First-principles data

Q: What does an optimally tuned hybrid with spin-orbit coupling give for Tl2Cu2Zr3Se8 [C2/m, No. 12]?
A: The computed band gap is 1.17 eV.

Task: estimate the DD-r2SCANH with spin-orbit coupling result for Cu2GaBS4 [I-4, No. 82].
Answer: computed band gap 3.14 eV

Task: estimate the r2SCANh result for Ge2Te3 [P-31m, No. 162].
Answer: computed band gap 0.00 eV

Q: What does DD-r2SCANH with spin-orbit coupling give for wurtzite-derived Zn2PN3?
A: The computed band gap is 4.76 eV.
Experimentally, Zn2PN3 (Cmc21) has a band gap of 3.8 eV (powder, 295 K, diffuse reflectance).

Task: estimate the HSE06 result for Bi3SbTe6 [P21/m, No. 11].
Answer: computed band gap 0.93 eV

Task: estimate the r2SCAN+D4 result for Th2SiCl2 [P-3m1].
Answer: computed band gap 0.00 eV

Task: estimate the r2SCAN+rVV10 result for Y2Sc2Ga2O [I4/mmm, No. 139].
Answer: computed band gap 0.00 eV

Q: What does HSE06 give for Cs2Mo4O13 [P-1, No. 2]?
A: The computed band gap is 4.61 eV.

Task: estimate the r2SCAN+rVV10 result for AcOCl [P4/nmm, No. 129].
Answer: computed band gap 4.70 eV

Q: What does r2SCANh give for ordered ZnSe0.9375S0.0625 [Cm, No. 8]?
A: The computed band gap is 2.56 eV.

Task: estimate the r²SCAN result for Ce2Ta3O8Se2 [Pnnm].
Answer: computed band gap 0.86 eV

Q: What does r2SCANh give for NaY18Cu5Si6S42 [R3, No. 146]?
A: The computed band gap is 2.78 eV.

Task: estimate the HSE06+D3 result for Tl2CdSnTe4 [I-42m, No. 121].
Answer: computed band gap 0.44 eV

Task: estimate the r2SCAN+rVV10 result for ordered Mg0.25Cd0.75Te [Amm2, No. 38].
Answer: computed band gap 1.53 eV

Q: What does HSE06 give for CdZn2O3 [Cmc21, No. 36]?
A: The computed band gap is 1.86 eV.

Q: What does HSE06 give for GdV2O4 [Pnma, No. 62]?
A: The computed band gap is 0.76 eV.

Task: estimate the r²SCAN result for VMnSb2 [P-3m1, No. 164].
Answer: computed band gap 0.00 eV

Task: estimate the HSE06 result for Y3AgN [Imma, No. 74].
Answer: computed band gap 0.00 eV

Q: What does HSE06 give for Sc7WMo12O48 [P1, No. 1]?
A: The computed band gap is 1.44 eV.

Q: What does HSE06 give for ordered BeTe0.6Se0.4 [C2, No. 5]?
A: The computed band gap is 2.86 eV.

Task: estimate the r²SCAN result for Sr2Mg2Zn15 [R-3m, No. 166].
Answer: computed band gap 0.00 eV

Q: What does DD-r2SCANH with spin-orbit coupling give for Ba2CdTe3 [Pnma, No. 62]?
A: The computed band gap is 2.32 eV.

Q: What does HSE06 give for HgReO4 [P21/c, No. 14]?
A: The computed band gap is 3.60 eV.

Task: estimate the HSEsol result for Y7MoNi8Bi8 [F-43m, No. 216].
Answer: computed band gap 0.18 eV

Task: estimate the r²SCAN result for Ag2Cd3 [C2/m, No. 12].
Answer: computed band gap 0.00 eV

Q: What does HSE06 give for CdGe2O5 [P-1, No. 2]?
A: The computed band gap is 3.69 eV.

Q: What does HSE06 give for Zr8TaV15O56 [R3]?
A: The computed band gap is 4.06 eV.

Q: What does HSEsol give for PbMg8Hg3Se12 [P1, No. 1]?
A: The computed band gap is 1.52 eV.

Q: What does GW (G0W0@r2SCAN) give for beta-Al2TiO5 [Cmcm]?
A: The computed band gap is 5.75 eV.

Task: estimate the HSE06 result for SrBi4Te7 [P-3m1, No. 164].
Answer: computed band gap 0.80 eV

Q: What does r²SCAN give for Ti2ZnGa3 [Cmmm]?
A: The computed band gap is 0.00 eV.

Q: What does HSE06 give for CuPtAsSe2 [Cmc21, No. 36]?
A: The computed band gap is 0.00 eV.